Computed values

Compound	Symmetry	System	Theory	Remark	Result	measured
3R-MoS2	No. 160	two-dimensional (2D) nanosheet, 1L	r2SCAN+D3(BJ)	-	formation energy from the elements -0.98 eV/atom	-
HfGeO4	P21/c	-	SCAN	-	hole effective mass (harmonic mean over directions) 1.818 m_e	-
InF3	No. 167	gallium incorporated on the indium sublattice (GaIn), 1/8 substitution	MACE-MPA-0 (machine-learned potential)	-	ΔE_sub -0.25 eV	-
NaCl-type KH	-	(110)-oriented surface, t_film = 4.0 Å	PBEsol	-	film thickness (nucleus to nucleus) 1.734 Å; shortest nearest-neighbor distance 2.562 Å	-
vacancy-ordered double perovskite Cs2SnCl6	No. 225	(111)-oriented surface, t_film = 6.2 Å	LDA	doubtful: it includes the strain energy of another functional's geometry	surface energy γ 0.12 J/m²	-
CaTi2O4	Cmcm	-	MACE-MPA-0 (machine-learned potential)	-	cell volume per atom 11.0 Å³/atom	volume 10.87 Å³/atom (diffraction)
Pb3GeSn2	No. 44	-	PBEsol	-	formation energy from the elements 0.23 eV/atom	-
Bi3AsSb4Se6Te6	No. 6	-	PBE+D3(BJ)	-	formation energy from the elements -0.23 eV/atom	-
Li2MnFeO4	No. 25	magnesium incorporated on the lithium sublattice (MgLi) (site 2 of 2), 25% Mg substitution	LDA	-	electronic DOS in a window of about ±0.4 eV centered on the Fermi energy 0.448 states/eV per atom; spin polarization near the Fermi level -45.01 %; net spin magnetisation per cell 14.6 Bohr magnetons; largest local spin magnetic moment μ_spin 3.629 Bohr magnetons	-
SnPt2S6	C2/m	-	r2SCAN+D3(BJ)	-	average interlayer distance d 5.653 Å	-
L12 LaPd3	Pm-3m	(111) surface, 7.3 Å film	r²SCAN	-	surface energy γ 1.23 J/m²	-
Y2Si3N4O3 melilite	-	(100)-oriented surface, t_film = 7.6 Å	PBEsol	-	CBM depth below vacuum 3.09 eV	-
PtCuO2	No. 53	(110)-oriented surface, t_film = 4.9 Å	r²SCAN	doubtful: it includes the strain energy of another functional's geometry	surface energy γ 1.44 J/m²	-
Ba2SrZr2SnO9	P3m1	-	PBE	-	formation energy from the elements -2.93 eV/atom	-
Cu4SO	P-43m	-	HSE06	-	calculated band gap E_g 2.59 eV	-
SnPtSSe3	P3m1	P substituting for Se (site 1 of 3), 1 in 12	r2SCAN+rVV10	doubtful: it includes the strain energy of another functional's geometry	ΔE_sub 0.81 eV	-